formula, space group, system, method, remark, result, lab value
ordered Ge0.25Si0.75 (110), Pmma, "slab thickness 6.9 Å, H-passivated", HSE06@PBE, -, E_vac − E_VBM 5.79 eV, -
ordered GaSe0.25S0.75, P3m1, "Ga_{Se}^{0} defect, biaxial ε∥ = -0.8% on (0001), 32 atoms/cell", rev-vdW-DF2, -, average displacement of first-nearest-neighbor atoms away from the defect site -0.090 angstrom; displacement d_max of the most displaced host atom 0.181 angstrom, -
vanadium disilicide, -, "(0001) film, film thickness ~10 Å", LDA, -, DOS within ~0.2 eV of EF 0.823 states/eV per atom; spin polarization P close to the Fermi level -3.74 %; largest local magnetic moment (spin contribution) 0.543 μ_B, -
MoWTaP3, Cm, "C_{P} defect (next to 1 Mo, 3 Ta and 2 W), x_C = 16.7%", vdW-DF-C09, -, DOS within ~0.4 eV of EF 0.372 states/eV per atom, -
PtCo, -, "(001) film, thickness ≈ 9 Å, indexed as {10-10} in the underlying hexagonal cell", GGA-PBE, -, calculated band-gap energy 0.00 eV, -
ordered Sn0.5Ge0.5S0.25Se0.75, Pm, "sheet, 1-layer slab", LDA, -, average electron effective mass 0.20 m_0, -
4Hb-tantalum diselenide, -, "sheet, thickness of 2 layers", PBE+D3(BJ), doubtful, cleavage energy Ecl 0.65 J/m2, -
ordered LaTa0.5Nb0.5O4, P2, "Ta_{i}^{0} defect, 24-atom simulation cell", r²SCAN, -, M_tot per cell 1 μ_B; largest local magnetic moment (spin contribution) 0.411 μ_B, -
Au3K2, Immm, -, PET-MAD-S 1.6 (machine-learned potential), -, cell volume per atom 27.3 Å^3/atom, volume = 27.04 Å³/atom (diffraction)
ordered CdSe0.75S0.25, P-43m, "S_{Se}^{0} defect, 32-atom cell, μi = μi(pure element)", PBEsol+D3, doubtful: it includes the strain energy of another functional's geometry, formation energy -0.31 eV, -
Sn2Ni3Cu, Immm, -, MACE-MPA-0 (machine-learned potential), -, ΔEf -0.14 eV/atom, -
Zn5MgO6, Cm, -, GGA-PBE, -, bulk modulus 126 GPa, -
InCdScO4, R3m, -, LDA, -, average electron effective mass 0.25 m_0, -
NbTaCN, P3m1, -, GGA-PBE, doubtful: it includes the strain energy of another functional's geometry, "E_mix (ref. TaNbN2 and TaNbC2, both P-6m2) -34.72 meV per atom", -
AgAu, P4/mmm, -, GGA-PBEsol, -, longitudinal sound velocity vl (polycrystalline) 3.585 km s⁻¹; polycrystalline transverse sound velocity 1.522 km s⁻¹; ΘD (elastic) 200.1 K, -
NiCoSi4, R-3m, "Pt_{Co} defect, 1 of 4 replaced", GGA-PBEsol, -, a-axis length 3.816 angstrom; lattice constant c 18.70 angstrom; mean dopant-site bond length (CN = 8) 2.438 angstrom; volumetric strain based on volume per atom 3.536 %, -
thallium(I) oxide, R-3m, "sheet, thickness of 4 layers", PBE+D3(BJ), -, electron affinity χ 3.79 eV, -
La4N2Se3 (100), Pnnm, 7.2 Å thick film, GGA-PBEsol, -, E_vac − E_VBM 4.99 eV, -
Ni2CoSi6 (11-20), P-3m1, 7.6 Å thick film, GGA-PBE, -, workfunction 4.86 eV, -
InScO3 (0001), R-3, 14.5 Å thick film, GGA-PBE, -, surface formation energy 1.06 J/m2, -
hcp Li, P63/mmc, "neutral Li interstitial, 48-atom cell, from the pure elements", GGA-PBE, -, formation energy 0.71 eV, -
NbNaN2, R-3m, -, GGA-PBEsol, -, cell volume per atom 11.8 Å^3/atom, -
Li4NH, I41/a, "(110) surface, 8.5 Å film", RPBE, -, surface formation energy 0.83 J/m2, -
WGeSi, I4mm, "(100) surface, 6.5 Å film", GGA-PBEsol, -, surface formation energy 2.60 J/m2, -
Hf4TiSnS12, P-1, -, r²SCAN+D3(BJ), -, density 5.328 g/cm³; average nearest-neighbour interatomic distance 2.502 angstrom; a-axis length 6.878 angstrom; unit-cell parameter b 6.879 angstrom; lattice constant c 9.506 angstrom; average distance between Sn and its 6 nearest neighbours 2.557 angstrom, -
antimony telluride, Pnma, "sheet, thickness of 2 layers", PBE0@PBE, -, electron affinity χ 3.65 eV, -
Cu3Ge, P-6m2, "neutral O interstitial, 36-atom cell, Cu-rich", LDA, doubtful: it includes the strain energy of another functional's geometry, formation energy -1.25 eV, -
Al5GaAs6, Pmm2, "Va_{As}^{0} defect (site 1 of 4), 24-atom cell, μi = μi(pure element)", GGA-PBE, -, formation energy 3.90 eV, -
Fe3Ni2, Immm, "(001) surface, 13.1 Å film", GGA-PBEsol, -, calculated band-gap energy 0.00 eV, -
ordered In0.5Ga0.5S, R3m, "Cd_{In} defect, 1 of 7 replaced", PBE+D3(BJ), -, substitution energy E_sub 1.00 eV, -
SnGe2SeTe2, P3m1, "In_{Ge} defect (next to 6 Te), 1 of 8 replaced", LDA, -, substitution energy E_sub -0.18 eV, -
Al3Rh (110), P4/mmm, 6.1 Å thick film, r²SCAN, -, workfunction 4.58 eV, -